Simulation summary

When RuMo3Si8 [Cmmm] is calculated with DFT-PBE (remark: doubtful: it includes the strain energy of another functional's geometry), the formation energy per atom is -0.1 eV atom⁻¹.
We ran DFT-PBEsol on HgZn2S2Se [Imm2, no. 44] and found that its average volume per atom is 22 Å³ per atom.
We ran optB86b-vdW on PbGeAs2 [R3m, no. 160] and found that its density of states within about 0.2 eV of the Fermi energy is 0.170 states/eV per atom and its Fermi velocity averaged over the Fermi surface is 3.545 10⁵ m/s.
When ordered Ga0.5In0.5N [Cm, no. 8] is calculated with PBE+D4 (remark: doubtful: it includes the strain energy of another functional's geometry), the energy relative to the P3m1 ordering is -18.84 meV/atom.
When wurtzite GaN (+1% equibiaxial strain in (0001)) is calculated with GFN1-xTB (tight binding), the average volume per atom is 13 Å³ per atom. In experiments on unstrained GaN (P63mc), the volume is 11.52 Å³/atom (diffraction).
When HfSc3N4 [Pm-3m, no. 221] is calculated with revPBE, the density of states within about 0.2 eV of the Fermi energy is 0.150 states/eV per atom.
When B1 NdS (+2% (001) biaxial strain, out-of-plane dimension fixed) is calculated with DFT-PBEsol, the magnetization M is 1.9 μB/atom.
When alpha-SnS [Pnma, no. 62] is calculated with rVV10, the VRH shear modulus G is 17.89 GPa, the VRH Young's modulus is 45.08 GPa and the isotropic Poisson ratio (VRH) is 0.260. Measurements on it find a shear modulus of 23.1 GPa (at room temperature, from the speeds of sound, on a sintered polycrystal), a Young's modulus of 39.6 GPa (ultrasonic pulse echo) and a Poisson's ratio of 0.37 (ultrasonic pulse echo).
When TaWMoP3 [R3, no. 146] is calculated with rev-vdW-DF2, the average volume per atom is 15 Å³ per atom.
We ran LAK on Y2PdInPb4 [P4/mmm, no. 123] and found that its density of states within about 0.2 eV of the Fermi energy is 0.460 states/eV per atom.
We ran GFN1-xTB (tight binding) on In2GaAlN4 [P3m1] (P3m1 order with 10% unlike pairs) and found that its total energy minus that of the P3m1 configuration in which 20% of pairs are unlike is 44.59 meV/atom.
We ran DFT-PBEsol on Ba2SrTi3O9 [Cmmm, no. 65] (+1% (001) biaxial strain, out-of-plane dimension fixed) and found that its average nearest-neighbor distance ⟨d_NN⟩ is 2.142 angstrom, its min. Sr–1NN distance is 2.762 angstrom and its first-shell Sr bond distance (max.) is 2.819 angstrom.
When ordered GaP0.5As0.5 [Ima2, no. 46] is calculated with DFT-PBE, the energy relative to the P-4m2 ordering is 0.953 meV/atom.
We ran PET-OMat-S (machine-learned potential) on Na2V3S6Te [P-62m, no. 189] ([0001], [1-100] shear strain component = +3.38%) and found that its E(ε) − E(0) is 0.456 meV/atom and its shear stress τ is 0.202 GPa.
We ran DFT-PBEsol on fcc Rh and found that its density ρ is 12.66 g/cc, its a is 3.779 angstrom and its mean bond length between the Rh site and its 12 nearest neighbours is 2.672 angstrom. Experimentally, Rh (Fm-3m) has a density of 12.4 g/cm³ (cubic) and a = 3.78 Å (fcc).
We ran rev-vdW-DF2 on CuBiH4 [Cmmm, no. 65] and found that its formation energy per atom is 0.5 eV atom⁻¹.